DFT results

crystal  space group  case  theory  remark  result  experiment
monoclinic WMoSe₄  Pm, No. 6  -  r²SCAN+rVV10  doubtful: it includes the strain energy of another functional's geometry  energy of formation -0.67 eV/atom  -
HfTi3Si8  Amm2  neutral Si vacancy (next to 2 Hf, 4 Si and 2 Ti), 36-atom cell  r²SCAN+rVV10  -  density of states within about 0.4 eV of the Fermi level 0.276 states/eV per atom  -
In4TeSe2S  Cm  -  r²SCAN+D3(BJ)  -  volume 30.5 Å³/atom  -
wurtzite ZnO(101̄0) surface  P6₃mc, No. 186  11.2 Å slab  DFT-PBE  doubtful: it includes the strain energy of another functional's geometry  surface energy 0.90 J/m2  -
tetragonal Cd₄HgTe₅(100) surface  I4̄, No. 82  20.5 Å slab  r²SCAN+D4  -  electron affinity 4.31 eV  -
TiSiN2O  Cc  -  DFT-PBEsol  doubtful  hole mass (harmonic mean over directions) 2.186 m_e  -
MoWGe2Si2  I41md  -  DFT-PBEsol  -  density 9.455 g/cm³; mean distance to the nearest neighbour 2.616 Å; lattice constant a 4.597 Å; lattice constant c 16.00 Å; mean distance from W to its 10 nearest neighbours 2.655 Å; mean distance from Mo to its 10 nearest neighbours 2.653 Å  -
tetragonal MgZnF₄(100) surface  P4̄2₁m, No. 113  7.1 Å slab  DFT-PBEsol  -  surface energy 0.80 J/m2  -
TaTe4  P4/mcc  (110) surface, 18.4 Å film  DFT (LDA)  -  calculated band gap 0.00 eV  bulk TaTe4 (P4/mcc): band gap = 0 eV (metallic, no gap)
rhombohedral BaSr₄  R3̄m, No. 166  -  DFT-PBEsol  -  energy of formation 0.01 eV/atom  -
Mg2Hg  Pnma  Sn substituting for Hg, 1 in 8  PET-OMat-S (machine-learned potential)  -  substitution energy 0.20 eV  -
cubic Si₄Ge₃C  P4̄3m, No. 215  V_C (q = 0), 64-atom host supercell, chemical potentials taken from the elemental phases  DFT-PBEsol  -  defect formation energy 1.15 eV  -
TaVO5  P21/m  (010) surface, 3.7 Å film  DFT-PBEsol  -  mean distance to the nearest neighbour 1.760 Å; distance between the film's outermost nuclei 2.199 Å; shortest distance between two atoms 1.618 Å  -
trigonal LaGaTe₃  P3m1, No. 156  V_La (q = 0), 35 atoms/cell  PBE+D3(BJ)  -  mean outward shift of the defect site's first shell of neighbours -0.377 Å; largest shift of a host atom 0.871 Å  -
SnSiC2  P3m1  -  PET-OMAD-S (machine-learned potential)  -  energy of formation 0.41 eV/atom  -
TiSi  -  slab cut parallel to the (001) plane, thickness ≈ 10 Å, Al substituted for the outermost Si  DFT-PBE  -  net moment 0.17 μB/atom  -